Computed values

Q: What does r2SCAN give for W3Ir5 (Amm2, No. 38) (remark: without LO-TO splitting)?
A: The highest optical phonon frequency at Γ is 204 cm⁻¹.

Task: estimate the HSE12 result for Ti2Cr (Cmcm, No. 63).
Answer: D(E) averaged from about 0.2 eV below to about 0.2 eV above E_F 0.742 states/eV per atom

Task: estimate the r2SCAN result for CdHgZn2Se4 (I-4).
Answer: cell volume per atom 25.7 Å^3/atom

Q: What does PBEsol+DMFT give for CoNiIn2 (P4/mmm, No. 123)?
A: The maximum dynamically screened moment of a d shell in the paramagnetic state is 0.495 μB, the largest instantaneous d-shell moment m_inst is 1.433 μB and the ratio of the quasiparticle effective mass to the band mass is 1.814.

In the lab, CaSnO3 (R-3) shows a volume of 13.29 Å³/atom (diffraction).
Q: What does CAM-B3LYP give for CaSnO3 (R-3, No. 148)?
A: The cell volume per atom is 13.4 Å^3/atom.

Task: estimate the rMS-RPBEl result for B3As2Sb (I-4m2, No. 119) (at 10 GPa).
Answer: calculated band-gap energy 0.89 eV

Task: estimate the PBEsol result for Ga2Te3 (Imm2, No. 44).
Answer: bulk modulus B_0 28 GPa

Q: What does LDA give for Na4AgCl5 (R-3m, No. 166)?
A: The cell volume per atom is 20.2 Å^3/atom.